DFT results

In experiments on MoO2 (P42/mnm), a = 4.847, c = 2.814 Å (diffraction). In experiments on MoO2 (rutile-type), the density is 6.47 g/cm³. According to r2SCAN, rutile MoO2 has a lattice constant a of 4.635 Å, a lattice constant c of 3.188 Å, a density of 6.204 g/cm³, a mean distance to the nearest neighbour of 1.998 Å, a shortest distance from O to its first shell of neighbours of 1.998 Å and a longest distance from O to its first shell of neighbours of 2.044 Å.
At the HSE06 level, Ba2HFI2 (P-4m2) (+1.6% uniaxial strain along [110]) shows a calculated smallest direct gap of 4.497 eV.
At the PBEsol level, ScInAl2N4 (P-4m2) (at 10 GPa) shows a lowest optical phonon at the zone centre (negative if imaginary) of 110.4 cm⁻¹, a mean lattice thermal conductivity at 300 K of 58.75 W/(m K), a lattice thermal conductivity across the c axis at 300 K of 78.30 W/(m K), a lattice thermal conductivity along the c axis at 300 K of 19.64 W/(m K) and a mean lattice thermal conductivity at 300 K with a single isotope of each element of 58.95 W/(m K).
At the r2SCAN level, La3Te2S (P-3m1) (at 2 GPa) shows a density of states within about 0.2 eV of the Fermi level of 0.653 states/eV per atom, a Drude plasma energy (in the basal plane) of 3.644 eV, a resistivity times mean free path, ρλ (mean over directions) of 17.76 10⁻¹⁶ Ω m², a resistivity times mean free path, ρλ (in the basal plane) of 19.50 10⁻¹⁶ Ω m² and a resistivity times mean free path, ρλ (along c) of 15.07 10⁻¹⁶ Ω m².
According to RS-DDH, Sr2CdO2Br2 (C2/m) has a calculated smallest direct gap of 5.630 eV.
At the r2SCAN level, Mo3Si4C7 (R3m) shows a density of states within about 0.4 eV of the Fermi level of 0.348 states/eV per atom.
At the HSE06+BSE level, LuSBr (Pmmn) shows a refractive index at 589 nm with excitons of 2.437.
According to LDA, Na2BaSrSb2 (P-4m2) has a volume of 37 Å³ per atom.
According to HSE06+D3, NBrCl (P-1) has a calculated band gap of 3.3 eV.
According to r2SCAN, BaSr5SSe3Te2 (Cm) has a hole mass (harmonic mean over directions) of 0.485 m_e, a highest zone-centre vibration of the computed cell of 192.7 cm⁻¹ and an energy of mixing from Ba6SSe3Te2 and Sr6SSe3Te2 in the C2/m structure of 1.568 meV/atom.
At the HSE06 level, Sr2CaAu3Si6 (C2/m) shows a lowest optical phonon at the zone centre (negative if imaginary) of 53.03 cm⁻¹.
At the r2SCAN level, Ba3SrNb2O9 (P-3m1) (+2% uniaxial strain along [11-20]) shows a lattice constant a of 5.972 Å, a lattice constant c of 7.566 Å, a density of 5.826 g/cm³, a mean distance to the nearest neighbour of 2.171 Å, a shortest distance from Sr to its first shell of neighbours of 2.380 Å and a longest distance from Sr to its first shell of neighbours of 2.402 Å.
At the DD-RSH-CAM level, SrCaS2 (R-3m) shows a calculated smallest direct gap of 4.750 eV.
At the HSE06 level, NbNi2 (Cmcm) (remark: doubtful) shows a density of states within about 0.4 eV of the Fermi level of 0.360 states/eV per atom.
At the PBEsol level, BaIr (R-3m) (at 4 GPa) shows a density of states within about 0.2 eV of the Fermi level of 0.888 states/eV per atom, a mean Fermi velocity of 2.732 10⁵ m/s and a largest spin moment on one atom of 0.000 μB.
At the HSE06 level, 1T-SiTe2 (P-3m1) shows a volume of 30 Å³ per atom.
At the r2SCAN+rVV10 level, TiSiO4 (P63mc) shows a mean electron effective mass of 2.96 electron masses.
At the HSE03 level, BaSr2Au3O6 (C2/m) shows a volume of 21 Å³ per atom.
At the r2SCAN level, YCu3P2 (P-3m1) shows a lattice constant a of 3.953 Å, a lattice constant c of 6.598 Å, a density of 6.350 g/cm³ and a mean distance to the nearest neighbour of 2.457 Å.
At the PBEsol level, KTaF6 (R-3) shows a static dielectric constant of 4.
In the lab, Ga0.5In0.5P (alloy, F-43m) at ambient pressure shows a band gap of 1.92 eV (298 K, totally disordered alloy, near 1:1 Ga:In). At the HSE06 level, InGaP2 (P3m1) (at 1.5 GPa) shows a calculated smallest direct gap of 1.552 eV.
At the GFN1-xTB (tight binding) level, Al4As2PSb (I-4) shows a bulk modulus of 70 GPa.
At the HSE06 level, BaLaAuO4 (I4mm) (on the lattice of BaLaCuO4) (remark: doubtful: it relaxed to a cell whose proportions differ from the given one's by over 8%) shows a density of states within about 0.2 eV of the Fermi level of 0.249 states/eV per atom.
At the r2SCAN level, TiSi3C4 (Pmm2) (+0.5% biaxial strain in the (001) plane) (remark: without LO-TO splitting) shows a highest zone-center phonon frequency of 842 cm⁻¹.